First-principles data

formula & space group & measured & functional & volume [Å³ per atom] \\
\hline
hcp Ag & - & volume 17.81 Å³/atom (diffraction) & PET-OMat-S (machine-learned potential) & 17.9 \\
ZrSn2S6 & C2/m & - & rev-vdW-DF2 & 23.1 \\
AgCdSb3 & I4mm & - & rVV10 & 27.2 \\
Sn2GeTe3 & C2/m & - & r²SCAN & 30.3 \\
tetragonal Cs$_6$BiSb & P4/mmm & - & GGA-PBE & 52.5 \\
L12 AuAg3 & Pm-3m & - & GGA-PBE & 17.8 \\
monoclinic Ta$_3$Nb$_3$CN$_5$ & Pm & - & r²SCAN & 11.6 \\
tetragonal Cd$_2$SiGeAs$_4$ & I-4 & - & PET-MAD-S 1.6+D3(BJ) (machine-learned potential) & 24.2 \\
rhombohedral MgCd$_3$Zn$_4$O$_8$ & R-3m & - & SevenNet-l3i5 (machine-learned potential) & 11.5 \\
Ni2In3 & P-3m1 & volume 17.65 Å³/atom (diffraction) & GGA-PBE & 18.3 \\
tetragonal YLuN$_2$ & P4/mmm & - & WC & 13.8 \\
chalcopyrite ZnSnAs$_2$ & - & volume 25.04 Å³/atom (diffraction) & GGA-PBEsol & 25.1 \\
CdSnP$_2$ chalcopyrite & - & - & MACE-MPA-0 (machine-learned potential) & 26.3 \\
trigonal AgCu & P3m1 & - & PET-OMat-S (machine-learned potential) & 15.0 \\
Ga2LuInO6 & R3 & - & GGA-PBEsol & 11.7 \\
Al4SbAs3 & P-43m & - & PET-OMAD-S (machine-learned potential) & 24.4 \\